First-principles data

[PET-MAD-S 1.6 (machine-learned potential)] zinc-blende AlAs(110) surface [F-43m, no. 216], 22.3 Å film: surface energy = 0.8 J/m²
[SevenNet-0 (machine-learned potential)] thortveitite-type Cd2As2O7(110) surface, 16.4 Å film: surface energy = 0.4 J/m²
[GGA-PBEsol] LuF3(10-10) surface [P-3m1, no. 164], 9.9 Å film: mean distance to the nearest neighbour = 2.162 Å, distance between the film's outermost nuclei = 8.804 Å, shortest distance between two atoms = 2.102 Å
[GGA-PBEsol] NbTiCN(11-20) surface [R3m, no. 160], 9.3 Å film (remark: doubtful: it includes the strain energy of another functional's geometry): surface energy = 3.1 J/m²
[r2SCAN meta-GGA] CsCo2As2 [I4/mmm], Ni substituting for Co, 1 in 10: substitution energy = 0.1 eV
[PBE+D3(BJ)] AlGaAsSb(11-20) surface [P3m1, no. 156], 6.3 Å film: electron affinity = 4.3 eV
[PET-OMat-S (machine-learned potential)] CdI2-type NiTe2: volume = 23 Å³ per atom [observed: volume = 22.94 Å³/atom (diffraction)]
[r2SCAN meta-GGA] SnGeCSi5 [Amm2] (remark: doubtful: it includes the strain energy of another functional's geometry): energy of mixing from SnGe2Si5 and SnC2Si5 in the Amm2 structure = 211.9 meV/atom
[GGA-PBE] cubic TiSrO3, Mg substituting for Sr, 1 in 8 (remark: doubtful: it includes the strain energy of another functional's geometry): substitution energy = 3.4 eV
[GFN1-xTB (tight binding)] PtSSe [C2/m], neutral S vacancy, 36-atom cell: density of states within about 0.4 eV of the Fermi level = 0.341 states/eV per atom
[GGA-PBE] zinc-blende HfC [F-43m], (110) surface, 3.6 Å film: mean distance to the nearest neighbour = 2.072 Å, distance between the film's outermost nuclei = 1.588 Å, shortest distance between two atoms = 2.072 Å
[GGA-PBEsol] L10 AuPd(110) surface, 8.0 Å film: mean distance to the nearest neighbour = 2.779 Å, distance between the film's outermost nuclei = 5.999 Å, shortest distance between two atoms = 2.767 Å
[r2SCAN meta-GGA] Al2Ti(001) surface [Cmcm, no. 63], 9.4 Å film: work function = 4.3 eV
[GGA-PBE] ZnHgSeTe(11-20) surface [R3m, no. 160], 4.4 Å film: mean distance to the nearest neighbour = 2.533 Å, distance between the film's outermost nuclei = 3.082 Å, shortest distance between two atoms = 2.404 Å
[GGA-PBEsol] ordered W0.25Mo0.75N(11-20) surface [P-6m2, no. 187], 4.3 Å film: mean distance to the nearest neighbour = 2.055 Å, distance between the film's outermost nuclei = 2.696 Å, shortest distance between two atoms = 2.017 Å
[GGA-PBE] V2MgO6(110) surface [C2/m, no. 12], 13.0 Å film: electron affinity = 5.2 eV